When NbSSe (P-6m2) (+1.5% [0001] uniaxial strain) is calculated with PBE+D3(BJ) (remark: doubtful), the electronic density of states near the Fermi level (within about 0.4 eV) is 0.694 states/eV per atom.

When C2N2NbTi5 (C2) is calculated with MACE-MPA-0 (machine-learned potential) (remark: without LO-TO splitting), the highest optical phonon frequency at Γ is 611 cm^-1.

In the lab, Mg0.5Zn0.5O (alloy, P63mc) shows a band gap of 4.5 eV (film). We ran HSE06@PBE on ordered Mg0.5Zn0.5O (P3m1) (+1.6% strain along the [0001] axis, no transverse cell relaxation) and found that its computed minimum direct band gap is 3.227 eV.

We ran rev-vdW-DF2 on Ge2SbScTe5 (P3m1) (+2.4% [11-20] uniaxial strain) and found that its average strain perpendicular to the loading direction is -0.650 %.

We ran PET-MAD-S 1.6 (machine-learned potential) on CdZn4S4Se (R3m) (+0.75% biaxial strain in the (0001) plane) and found that its volume per atom is 21.5 A^3/atom.

We ran WC on HfO4Si (Cmmm) (using the TiSiO4 cell parameters) and found that its computed minimum direct band gap is 1.618 eV.

When ordered RuGe0.5Si0.5 (P4/mmm) (at p = 8 GPa) is calculated with PBE, the volume per atom is 12.9 A^3/atom.

When BaNbO6SrZr (F-43m) is calculated with PBEsol, the density is 6.080 g/cm^3, the avg. NN distance rNN is 2.197 Å, the a-axis length is 8.202 Å and the ⟨d⟩ from the Nb site to its 6 NNs is 2.011 Å.

We ran rev-vdW-DF2 on FeNbTe4 (Pm) (+1.5% isotropic strain within the (001) plane) and found that its electronic density of states near the Fermi level (within about 0.4 eV) is 0.698 states/eV per atom and its mean in-plane stress σ∥ (positive = tensile) is 1.537 GPa.

We ran r2SCAN+rVV10 on CoSn8Y2 (P4/mmm) and found that its lowest ω_opt(Γ) (< 0 if imaginary) is 35.70 cm^-1.

When BN2Sb (P3m1) is calculated with PBEsol, the electronic density of states near the Fermi level (within about 0.2 eV) is 0.230 states/eV per atom and the mean Fermi velocity ⟨vF⟩ is 4.536 10⁵ m/s.

We ran WC on Al3Co (P4/mmm) (-1.2% [100] uniaxial strain) and found that its computed VBM–CBM gap is 0.00 eV.